EV93 run on ordered Ga0.75Al0.25P0.5As0.5 [P-4m2, no. 115] finished: calculated largest energy gap near the Fermi level = 1.687 eV, calculated E_gap (HOMO-LUMO) = 1.687 eV
v2-sregTM run on TiPt2, (010) film, about 8 Å thick, with Ag for the outermost Pt finished: N(E) within ~0.2 eV of EF = 0.790 states/eV per atom, spin polarization near the Fermi level = 9.43 %, largest on-site spin moment = 0.712 Bohr magnetons
GGA-PBEsol run on Nb6WMo5 [Immm, no. 71], (0 0 1) face, 6.8 Å slab finished: E_vac − EF = 4.6 eV
HSE06 run on Cs2SeTeS [Cc] finished: calculated band-gap energy = 1.6 eV
GGA-PBEsol run on Pt2Pd3Zn2, (100) surface slab, thickness ≈ 13 Å, indices referred to the ordered cell, Au substituted for the outermost Pd finished: calculated band-gap energy = 0.0 eV
GGA-PBEsol run on TiRhCuSn [F-43m, no. 216], (1 1 0) face, 8.8 Å slab finished: surface energy γ = 1.6 J/m²
optPBE-vdW run on cubic antiperovskite Sr3SnO finished: mean atomic volume = 28 Å³/atom
rev-vdW-DF2 run on AgAuPdSn [F-43m, no. 216] (remark: doubtful: it includes the strain energy of another functional's geometry) finished: ΔHf = -0.2 eV/atom
r²SCAN run on r-BN [R3m], neutral H interstitial, 64-atom cell finished: calculated largest energy gap near the Fermi level = 3.646 eV, calculated E_gap (HOMO-LUMO) = 0.312 eV; vs measured: undoped BN (3-layer polytype, R3m): optical gap 5.95 eV (8 K, micro-photoluminescence)
WC run on YScAlInN4 [Cm] finished: electron band mass = 0.47 m₀
SOGGA run on InSnI3 [C2/m, no. 12], (1 1 0) face, 8.6 Å slab finished: EA = 3.5 eV
r2SCAN+D3(BJ) run on Sn4PtS8Se2 [P3m1], Bi substituting for Se (next to 3 Pt), 1 in 6 finished: energy of substitution = 1.0 eV